DFT results

## Nb1 Se2 (R-3m, rhombohedral)
HSE06+D3(BJ) results
volume: 20 Å³/atom
measured: Nb1 Se2 (P-6m2): volume 21.56 Å³/atom (diffraction)

## hexagonal-diamond Ge (P63/mmc, hexagonal), +1.2% isotropic strain within the (11-20) plane
GFN1-xTB (tight binding) results
volume: 25 Å³/atom
measured: unstrained Ge (Fd-3m): volume 22.64 Å³/atom (298 K, diffraction)

## Bi1 Ge2 Sb1 Se5 (Cm, monoclinic), under uniaxial strain of +0.5% in the [100] direction
DFT-PBEsol results
volume: 26 Å³/atom

## Au2SnSb (R-3m), +0.75% biaxial strain in the (11-20) plane
HSE12s results
volume: 23 Å³/atom

## HfO2 (P42/nmc), +3% biaxial strain in the (110) plane
PET-OMAD-S (machine-learned potential) results
volume: 11 Å³/atom
measured: unstrained HfO2 (P21/c): volume 11.53 Å³/atom (diffraction)

## Ba1 Li2 Sb2 Sr1 (P-4m2, tetragonal)
DFT-PBEsol results
volume: 35 Å³/atom

## Cu1 Fe2 Pt1 (P4/mmm, tetragonal)
BEEF-vdW results
volume: 13 Å³/atom

## Cd1 Se1 Te2 Zn2 (P2, monoclinic), under uniaxial strain of +1.2% in the [010] direction
Stillinger-Weber (force field) results
remark: doubtful: it relaxed to a cell whose proportions differ from the given one's by over 8%
volume: 26 Å³/atom

## BaSrGa4 (P6/mmm)
WC results
volume: 27 Å³/atom

## YRh2B2C (Fmmm)
PET-MAD-S 1.6 (machine-learned potential) results
volume: 12 Å³/atom

## InNbO4 (P2/c)
DFT-r2SCAN results
volume: 12 Å³/atom
measured: volume 11.96 Å³/atom (diffraction)

## Ca2 Lu1 O6 W1 (C2/m, monoclinic)
DFT-HSE06 results
volume: 13 Å³/atom

## Al2 P1 Sb1 (Pmc21, orthorhombic), 2 GPa
DFT (LDA) results
volume: 24 Å³/atom

## N4 Nb2 Ti1 W1 (P3m1, trigonal)
DFT-PBEsol results
volume: 10 Å³/atom

## Hg1 Ni1 Si2 Y1 (I-4m2, tetragonal)
DFT-PBEsol results
volume: 17 Å³/atom

## Na2CaHfTe4 (P2/m)
DFT-PBEsol results
volume: 30 Å³/atom